First-principles data

HSE predicts that Pb<sub>6</sub>S<sub>3</sub>SeTe<sub>2</sub> [#12] (+1.8% [010]/[100] shear strain) has a min. optical phonon freq. at Γ (imag. as negative) of -35.40 1/cm. HSE gives SnMg<sub>2</sub>Se<sub>4</sub> [#121] a calculated min. direct gap of 2.743 eV, a directionally averaged hole effective mass (harmonic mean) of 0.610 m_e, a shear modulus (VRH average) of 12.47 GPa, a Hill-averaged Young's modulus of 32.21 GPa, an elastic constant C<sub>11</sub> of 35.30 GPa and an elastic constant C<sub>12</sub> of 16.10 GPa. HSE gives ScAl2Si [I4/mmm] a calculated energy band gap of 0.00 eV. DD-RSH-CAM predicts that In5AlP4As2 [P3m1] (+2.4% biaxial strain in the (0001) plane, other dimensions held) has a calculated energy band gap of 1.02 eV. AM05 predicts that Al5P3Bi2 [R3m] (remark: doubtful: it includes the strain energy of another functional's geometry) has a heat of formation of -0.15 eV atom⁻¹. GGA-PBEsol gives Si<sub>5</sub>GeSn<sub>4</sub> [#160] (P = 4 GPa) a calculated energy band gap of 0.00 eV. WC gives Hg<sub>3</sub>S<sub>2</sub>Se [#71] a density of states N(E) averaged over approximately E<sub>F</sub> ± 0.2 eV of 0.451 states/eV per atom. r2SCAN+SOC gives Hf2VRh9 [P-3m1] a heat of formation of -0.65 eV atom⁻¹. GGA-PBEsol gives MgLu3O [Pm-3m] a B<sub>0</sub> of 81 GPa. GGA-PBEsol predicts that NiPdAu2Sn8 [I4/mmm] has a min. optical phonon freq. at Γ (imag. as negative) of 52.76 1/cm. PBEsol0 predicts that MgLi<sub>2</sub>C<sub>2</sub>O<sub>6</sub> [#166] has a calculated min. direct gap of 5.976 eV. HSE predicts that Al<sub>2</sub>Co<sub>3</sub>Sr [#191] has a calculated energy band gap of 0.00 eV. GGA-PBEsol predicts that InNa<sub>3</sub>I<sub>2</sub>Cl<sub>4</sub> [#2] has a min. optical phonon freq. at Γ (imag. as negative) of 37.31 1/cm. r²SCAN gives RhPtAl2 [P4/mmm] an isotropic aggregate V<sub>S</sub> of 2.922 km/s and a Debye temperature from elastic constants of 405.7 K. LDA (VWN) predicts that Pb3Sn3S4Se2 [P3m1] (+1% uniaxial strain along [0001]) has a calculated energy band gap of 0.26 eV. HSE06+D3(BJ) gives 2H-TaS<sub>2</sub> [#194] (uniaxial [11-20] strain of +3%) (remark: without LO-TO splitting) an ω<sub>max</sub>(Γ) of 421 1/cm. When unstrained TaS2 (2H, P63/mmc) is measured, the highest zone-centre phonon is 400 cm⁻¹ (Raman spectroscopy). GFN1-xTB (tight binding) gives beta-Ga<sub>2</sub>O<sub>3</sub> [#12] (uniaxial ε_[100] = -2.4%, ε<sub>⊥</sub> = 0) an E<sub>strain</sub> of 3.576 meV/atom and a longitudinal stress in uniaxial tension (+) or compression (−) of -4.439 GPa. OFR2 predicts that ZrGe [#63] (-1.5% (001) biaxial strain) has a density of states N(E) averaged over approximately E<sub>F</sub> ± 0.2 eV of 0.351 states/eV per atom, an average Fermi velocity of 4.036 10⁵ m/s, an E<sub>strain</sub> of 6.206 meV/atom and a mean in-plane normal stress in the tension-positive convention of -3.566 GPa. HSEsol gives TaNi2 [Cmmm] a volume per atom of 12.5 A^3/atom. Experimentally, TaNi2 (I4/mmm) has a volume of 13.11 Å³/atom (diffraction). PET-OMAD-S (machine-learned potential) gives B<sub>2</sub>PSb [#122] a heat of formation of 0.00 eV atom⁻¹. HSE gives NbZrGe<sub>2</sub>Sb<sub>2</sub> [#99] a density of states N(E) averaged over approximately E<sub>F</sub> ± 0.2 eV of 0.233 states/eV per atom. HSE06+D3(BJ) gives WMo3Se8 [P-6m2] (remark: without LO-TO splitting) an ω<sub>max</sub>(Γ) of 378 1/cm. rVV10 gives β-PbO [#57] a volume per atom of 20.0 A^3/atom. As measured, it has a volume of 19.30 Å³/atom (diffraction). GGA-PBEsol gives Al2InB2As5 [Cm] a volume per atom of 19.6 A^3/atom. HLE17 gives BiYO<sub>2</sub>I<sub>2</sub> [#99] a directionally averaged hole effective mass (harmonic mean) of 0.798 m_e. PET-OMat-S (machine-learned potential) gives AlYPd2 [P4/mmm] (remark: without LO-TO splitting) an ω<sub>max</sub>(Γ) of 247 1/cm. SG4 predicts that IrAuO<sub>2</sub> [#194] has a min. optical phonon freq. at Γ (imag. as negative) of 32.58 1/cm. MACE-MPA-0 (machine-learned potential) gives B<sub>3</sub>As<sub>2</sub>Sb [#44] (uniaxial [010] strain of +3%) a volume per atom of 15.4 A^3/atom. GGA-PBEsol predicts that In<sub>6</sub>NP<sub>4</sub>As [#146] (-2% (0001) biaxial strain) has a volume per atom of 23.1 A^3/atom. GGA-PBEsol predicts that HfSiGe2O8 [P2/m] has a min. optical phonon freq. at Γ (imag. as negative) of 116.9 1/cm, a direction-averaged optical dielectric constant of 4.471, an average lattice thermal conductivity at 300 K of 17.94 W/m-K, an isotropic average of the lattice thermal conductivity tensor at 300 K in the absence of isotopic disorder of 18.23 W/m-K and a n<sub>∞</sub> (orientational average) of 2.115. r²SCAN predicts that Sc<sub>3</sub>YO<sub>6</sub> [#148] has a volume per atom of 13.1 A^3/atom. HISS predicts that WTi<sub>2</sub> [#139] (+3% (001) biaxial strain) has a calculated energy band gap of 0.00 eV.